{"compound": "LiNaTe", "space_group": "P4/nmm", "method": "r2SCAN", "volume per atom [A^3/atom]": 25.0, "measured": "LiNaTe (Pnma): volume 25.07 Å³/atom (diffraction)"}
{"compound": "LaCoH6", "space_group": "R-3m", "system": "-0.5% biaxial strain in the (0001) plane", "method": "PET-OMat-S (machine-learned potential)", "volume per atom [A^3/atom]": 8.4}
{"compound": "CsAgPtF6", "space_group": "P312", "method": "r2SCAN-L", "volume per atom [A^3/atom]": 21.0}
{"compound": "Ag2H6P2IBr", "space_group": "Pm", "method": "r2SCAN", "volume per atom [A^3/atom]": 18.6}
{"compound": "α′-InAg3", "system": "+1% strain applied along the [111] axis", "method": "AM05", "remark": "doubtful: the k-mesh, or the interpolation on it, may be too coarse", "volume per atom [A^3/atom]": 17.8, "measured": "unstrained InAg3 (Pm-3m): volume 17.79 Å³/atom (diffraction)"}
{"compound": "PtPdBa2H8", "space_group": "C2/m", "method": "PET-MAD-S 1.6 (machine-learned potential)", "volume per atom [A^3/atom]": 14.1}
{"compound": "strontium carbonate", "space_group": "R3m", "method": "GAM", "volume per atom [A^3/atom]": 13.6, "measured": "SrCO3 (Pnma): volume 12.95 Å³/atom (diffraction)"}
{"compound": "RbAlF4", "space_group": "P4/mmm", "method": "HSE06", "volume per atom [A^3/atom]": 14.3, "measured": "volume 14.07 Å³/atom (diffraction)"}
{"compound": "GaBNP", "space_group": "P3m1", "system": "-1.5% biaxial strain in the (10-10) plane", "method": "PET-OMat-S (machine-learned potential)", "volume per atom [A^3/atom]": 11.8}
{"compound": "Ta4Ti4SiGe3", "space_group": "Amm2", "system": "+1.2% (100) biaxial strain", "method": "HSE06", "volume per atom [A^3/atom]": 17.1}
{"compound": "SnAl2SrO6", "space_group": "R3", "method": "PBEsol", "volume per atom [A^3/atom]": 10.7}
{"compound": "AlPt", "space_group": "P4/nmm", "method": "r2SCAN+SOC", "volume per atom [A^3/atom]": 14.7}
{"compound": "ZrTa2N3", "space_group": "P63/mmc", "method": "PBEsol", "volume per atom [A^3/atom]": 11.1}
{"compound": "BiScS3", "space_group": "R3c", "method": "HSE06", "volume per atom [A^3/atom]": 24.0}
{"compound": "SnSi2Ge3N8", "space_group": "Pm", "method": "mBEEF", "volume per atom [A^3/atom]": 12.3}
{"compound": "InZr2N", "space_group": "P63/mmc", "system": "+0.75% (0001) biaxial strain", "method": "PET-OMat-S (machine-learned potential)", "volume per atom [A^3/atom]": 17.9}
{"compound": "Zn2MgO3", "space_group": "Pmm2", "method": "PBEsol", "volume per atom [A^3/atom]": 11.8}
{"compound": "Y6Ge2TeSe3", "space_group": "C2", "method": "r2SCAN", "volume per atom [A^3/atom]": 25.5}
{"compound": "NiY2Mg", "space_group": "Cmmm", "method": "HSE06", "volume per atom [A^3/atom]": 23.6}
{"compound": "fergusonite lanthanum niobate", "method": "PET-OMat-S (machine-learned potential)", "remark": "doubtful", "volume per atom [A^3/atom]": 14.5, "measured": "volume 13.95 Å³/atom (diffraction)"}
{"compound": "ordered Zn0.5Hg0.5Te", "space_group": "P3m1", "method": "r2SCAN", "volume per atom [A^3/atom]": 31.9}
{"compound": "LaKGeF6", "space_group": "P3", "method": "PET-MAD-S 1.6 (machine-learned potential)", "volume per atom [A^3/atom]": 15.5}
{"compound": "Ti3Se2", "space_group": "I4/mmm", "method": "rVV10", "volume per atom [A^3/atom]": 19.2}
{"compound": "MgCa2Te2S", "space_group": "Immm", "method": "optB88-vdW", "volume per atom [A^3/atom]": 27.4}